Simulation summary

At the r2SCAN level, a (11-20) slab of NaMgScSe₃ (R3m) shows a surface energy of 0.63 J/m².
At the r2SCAN level, La2ThH6 (I4/mmm) shows a magnetic moment of 0.00 μB per atom.
According to PBEsol, ordered Zr₀.₅Ti₀.₅N (R-3m) has a magnetic moment of 0.00 μB per atom.
According to r2SCAN+U, Ba6Fe4Ga2Si3O21 (P2) has a formation energy of -2.70 eV per atom.
According to G0W0@r2SCAN, LiCu₂Sb (I4/mmm) has a lifetime of electrons at 2 eV by G0W0 of 12.3 fs, an inelastic mean free path of electrons at 2 eV by G0W0 of 9.6 nm, an inelastic mean free path of electrons at 5 eV by G0W0 of 3.5 nm, a lifetime of holes at 2 eV by G0W0 of 14.8 fs and an inelastic mean free path of holes at 2 eV by G0W0 of 10.7 nm.
At the r2SCAN level, K₂GeH₂ (P-1) (wavelength: 555, thickness: 200) shows a contrast of the reflectance between polarisations at 555 nm of 9 points.
At the HSE06 level, KInSe₂ (Pbca) shows a calculated band gap of 2.47 eV. When KInSe2 (C2/c) is measured, the band gap is 2.71 eV (film, UV/visible spectroscopy).
At the r2SCAN level, a (11-1) slab of Zn₂Si₂As₃P (C2) shows a surface energy of 0.81 J/m².
At the r2SCAN level, Sc₅N₄ (R-3m) shows a phonon-limited resistivity at 300 K along the best direction in r2SCAN, with any correction for spin-orbit coupling of 26.94 μΩ cm.
At the r2SCAN level, WSi₂N₄ (P-6m2) shows a volume of 11.3 Å³ per atom.
According to HSE06, GaAl3As4 (P-43m) has a magnetic moment of 0.00 μB per atom.
At the HSE06 level, SnSe (R-3m) shows a formation energy of -0.39 eV per atom. Experimentally, SnSe (Pnma) has a formation enthalpy of -88.6 kJ/mol.
According to r2SCAN+U, at 300 K with vibrations, SrMn₂O₃ (Immm) has a volume at 300 K with vibrations by r2SCAN+U of 13.33 Å³ per atom.
According to HSE06, K5InS4 (Pbca) has a calculated least direct gap of 3.30 eV.
According to r2SCAN, BiV₃O₉ (C222₁) has a density of 4.22 g/cm³, an energy above competing phases of 45 meV/atom and a cohesive energy of 5.49 eV/atom.
According to r2SCAN0, LuY(BO₃)₂ (R-3) (remark: without LO-TO splitting) has a highest zone-center phonon of 1286 cm⁻¹.
At the r2SCAN level, Be5NiTe6 (P42/mmc) shows a calculated band gap of 0.71 eV.
According to r2SCAN, the (10-2) surface of MgSi (P21/m) has a work function of 3.06 eV.
At the r2SCAN level, a (101) slab of La₂MgO₄ (Pbam) shows a surface energy of 0.76 J/m².
According to r2SCAN+rVV10, a (11-20) slab of hexagonal Nd(OH)₃ has a surface energy of 0.65 J/m².
According to Meep, on r2SCAN with the gap of HSE06, TlSbO₂ (Cc) has a wire-grid extinction ratio at 248 nm of 34.8 dB and a wire-grid transmittance at 248 nm of 44 %.
At the HSE06 level, InAl₂BiSb₂ (I-4m2) shows a calculated band gap of 0.92 eV.
At the r2SCAN level, a (100) slab of Ag₂CuTaTe₄ (P-42m) shows a surface energy of 0.31 J/m².
At the r2SCANh level, TiTaO₃N (P2₁) shows a volume of 10.9 Å³ per atom.
According to r2SCAN, W3Mo (Fm-3m) has a shear modulus of 149 GPa and a Young's modulus of 386 GPa.
At the r2SCAN level, Pr₂MgNiO₆ (P2₁/m) shows a bulk modulus of 147 GPa.
At the HSE06 level, KCuIn₂O₄ (P-3m1) (temperature: 300, grain: 50) shows a lattice thermal conductivity in its best direction at 300 K by the Boltzmann equation in HSE06 of 11.03 W/(m K), a mean lattice thermal conductivity with one isotope of each element at 300 K by the Boltzmann equation in HSE06 of 9.58 W/(m K), a share of the heat-carrying phonons' scattering that is by four-phonon collisions at 300 K by the Boltzmann equation in HSE06 of 5.7 %, a free path beyond which half of the heat is carried at 300 K by the Boltzmann equation in HSE06 of 32.7 nm, a lattice thermal conductivity along a at 300 K by the Boltzmann equation in HSE06 of 11.03 W/(m K) and a lattice thermal conductivity along b at 300 K by the Boltzmann equation in HSE06 of 11.03 W/(m K).
According to r2SCAN, CeTa₃S₆ (P6₃22) has a formation energy of -1.58 eV per atom.
According to r2SCAN+rVV10, a (105) slab of YBiZrO₄Cl₂ (I4mm) has a surface energy of 0.89 J/m².
At the r2SCAN+U level, TaVO₅ (Cc) shows a density of 5.17 g/cm³ and an energy above competing phases of 31 meV/atom.
According to Boltzmann equation in PET-MAD, on a structure that the potential relaxed and DFT didn't, BeZn₂SiAs₂Se₂ (P-4m2) (temperature: 300) has a share of the lattice thermal conductivity that is tunnelling between modes at 300 K by the Boltzmann equation in a learned potential of 0.29 %, a share of the heat-carrying phonons' scattering that is by four-phonon collisions at 300 K by the Boltzmann equation in a learned potential of 7.3 %, a free path beyond which half of the heat is carried at 300 K by the Boltzmann equation in a learned potential of 135.4 nm, a lattice thermal conductivity along a at 300 K by the Boltzmann equation in a learned potential of 24.60 W/(m K), a lattice thermal conductivity along b at 300 K by the Boltzmann equation in a learned potential of 24.60 W/(m K) and a lattice thermal conductivity along c at 300 K by the Boltzmann equation in a learned potential of 16.88 W/(m K).
At the HSE06 level, BaAl₄SnTe₈ (C2) shows a calculated band gap of 2.21 eV.